Calculated properties

crystal & space group & system & functional & remark & result & lab value \\
\hline
B2 N4 Sr3 & I4/mmm, tetragonal & - & evGW0 from r2SCAN & - & minimum direct band gap (evGW0) 3.81 eV & - \\
Ag3 Mg1 Pt5 & P31m, trigonal & - & r²SCAN & - & atomic volume 16 A^3/atom & - \\
O6 Pb3 U1 & C2/c, monoclinic & - & GGA-PBEsol & - & formation enthalpy -1.9 eV atom⁻¹ & - \\
Al1 Ga2 In1 Te4 & P3m1, trigonal & - & r2SCAN+rVV10 & - & net magnetization 0.0 μB per atom & - \\
ScPt8 & I4/mmm & - & r²SCAN & - & formation enthalpy -0.5 eV atom⁻¹ & - \\
Al2 O6 Te1 & Pnma, orthorhombic & - & r²SCAN & - & crystal density 4.90 g/cc; formation energy ΔEcp relative to the most competing phases 89 meV/atom; cohesive energy Ec 5.24 eV atom⁻¹ & - \\
PbVO3 & P4mm & double counting: following, kelvin: 300 & PBEsol+DMFT at 300 K & - & minimum of the magnetic-ion character at the VBM and at the CBM (DMFT, 0 if gapless or if the gap is set by a wide band) 79 % & - \\
F1 Li7 O3 & P-3m1, trigonal & - & r²SCAN & - & atomic volume 8 A^3/atom & - \\
Ge1 Ni1 V6(111) surface & Pm-3, cubic & - & GGA-PBEsol & - & E_surf 2.7 J/m^2 & - \\
Al1 As1 S1 & Pbam, orthorhombic & - & r2SCAN+rVV10 & - & atomic volume 23 A^3/atom & - \\
C2 Li1 Lu1 N4 & Pbcn, orthorhombic & - & r2SCAN+rVV10 & - & formation enthalpy -0.9 eV atom⁻¹ & - \\
La2Ir2O7 & Cmc21 & (131) surface & r²SCAN & perhaps lowered by a distortion & E_surf 0.9 J/m^2 & - \\
Lu1 O6 Sc1 Sr3(12-32) surface & R-3c, rhombohedral & - & r²SCAN & - & E_surf 1.2 J/m^2 & - \\
O6 Po1 Sr3 & P2_1/c, monoclinic & - & r²SCAN & - & B0 102 GPa & - \\
Bi1 F24 P7 Pt2(11-20) surface & R3m, rhombohedral & - & r2SCAN+rVV10 & - & E_surf 0.1 J/m^2 & - \\
In1 S1 & Pnnm, orthorhombic & - & DD-r2SCANH with spin-orbit coupling & - & calculated VBM–CBM gap 2.5 eV & band gap 1.9 eV (single crystal, 300 K, optical measurements) \\
Mo1 N5 Ta2 & Cmcm, orthorhombic & - & r2SCAN+rVV10 & - & rigidity modulus 92 GPa; modulus of elasticity in tension 246 GPa & - \\
B1 O5 V3 & P2_12_12, orthorhombic & - & HSE & - & calculated VBM–CBM gap 1.4 eV & - \\
O5 Ra3 Si1 & I4/mcm, tetragonal & - & r²SCAN & - & formation enthalpy -3.0 eV atom⁻¹ & - \\
Aurivillius-phase Bi2W2O9 & Pbcn, orthorhombic & - & HSE & - & formation enthalpy -1.8 eV atom⁻¹ & - \\
AgPaO3 & Pnma & - & r²SCAN & - & Wulff-averaged surface energy 1.01 J/m^2; Wulff area fraction of the main facet family 47 %; flatness of the equilibrium crystal shape 1.07; elongation of the equilibrium morphology 1; sphericity of the Wulff shape 0.94; energy of formation for a particle 5 nanometres in size -2.598 eV atom⁻¹ & - \\
Cu1 La1 O1 S1(103) surface & P4/nmm, tetragonal & - & r²SCAN & - & E_surf 0.8 J/m^2 & - \\
Ca5 In2 O6 & R-3m, rhombohedral & - & r²SCAN & - & calculated minimum direct band gap 1.41 eV & - \\
Ca1 O8 P2 Zr1 & Pnma, orthorhombic & - & HSE & - & calculated minimum direct band gap 6.36 eV & - \\